{"compound": "rhombohedral Ca3W2O9", "space_group": "R-3c, no. 167", "method": "DFT-LDA", "calculated band-gap energy [eV]": 3.23}
{"compound": "tetragonal Li6O2ClI", "space_group": "P4/mmm, no. 123", "method": "GGA-PBE", "calculated band-gap energy [eV]": 4.31}
{"compound": "yttrium hafnate pyrochlore", "system": "at 8 GPa", "method": "GGA-PBEsol", "calculated band-gap energy [eV]": 3.04}
{"compound": "sphalerite-type cadmium telluride", "method": "GW (G₀W₀@PBEsol)", "calculated band-gap energy [eV]": 1.13, "measured": "band gap 1.45 eV (298 K)"}
{"compound": "hexagonal ScV2N2I", "space_group": "P-6m2, no. 187", "method": "TPSS", "calculated band-gap energy [eV]": 0.00}
{"compound": "TaTi2SnSe8", "space_group": "P2/m", "system": "+3.38% shear strain between [100] and [010]", "method": "PBE+D3(BJ)", "calculated band-gap energy [eV]": 0.00}
{"compound": "Sc4AlGaN6", "space_group": "P4/nmm", "system": "+1.5% biaxial strain in the (100) plane, other dimensions held", "method": "DFT-LDA", "calculated band-gap energy [eV]": 0.18}
{"compound": "cubic CdAg2Sn", "space_group": "Fm-3m, no. 225", "method": "DFT-LDA", "calculated band-gap energy [eV]": 0.00}
{"compound": "CoCl2", "system": "sheet", "method": "HSE", "calculated band-gap energy [eV]": 4.13}
{"compound": "hexagonal Sc2GaAlO6", "space_group": "P-6m2, no. 187", "system": "-2.25% uniaxial strain along [1-100]", "method": "SCAN", "calculated band-gap energy [eV]": 3.81}
{"compound": "BaTiO3", "space_group": "Amm2", "system": "+1.5% biaxial strain in the (010) plane, other dimensions held", "method": "HSE", "calculated band-gap energy [eV]": 3.51, "measured": "unstrained BaTiO3 (P4mm): band gap 3.2 eV"}
{"compound": "orthorhombic ZnGeO2", "space_group": "Cmc21, no. 36", "method": "GGA-PBE", "calculated band-gap energy [eV]": 1.34}
{"compound": "trigonal Y3ScIn4Ga4N12", "space_group": "P3m1, no. 156", "method": "GGA-PBE", "calculated band-gap energy [eV]": 1.28}
{"compound": "cubic SrZrO3", "space_group": "Pm-3m", "system": "at 5 GPa, started as Pmmm", "method": "GW (G₀W₀@LDA)", "calculated band-gap energy [eV]": 5.27}
{"compound": "cubic HfNF", "space_group": "F-43m, no. 216", "system": "-3.6% uniaxial strain along [111], other dimensions held", "method": "GGA-PBEsol", "calculated band-gap energy [eV]": 3.94}
{"compound": "tetragonal Hg5S2SeTe2", "space_group": "I4mm, no. 107", "method": "GGA-PBE", "calculated band-gap energy [eV]": 0.00}